Calculated properties

ordered Hf0.75Zr0.25O2 [P-4m2] by GGA-PBEsol -> cell volume per atom 11 Å^3/atom
ordered Mg0.875Zn0.125O [P2/m], -1.5% biaxial strain in the (010) plane by GGA-PBE -> cell volume per atom 9 Å^3/atom
BaO3Te [P21/m] by SevenNet-l3i5 (machine-learned potential) -> cell volume per atom 20 Å^3/atom; vs measured: volume = 18.76 Å³/atom (diffraction)
NaCl-type SeSn by vdW-DF-cx -> cell volume per atom 27 Å^3/atom; vs measured: volume = 27.27 Å³/atom (diffraction)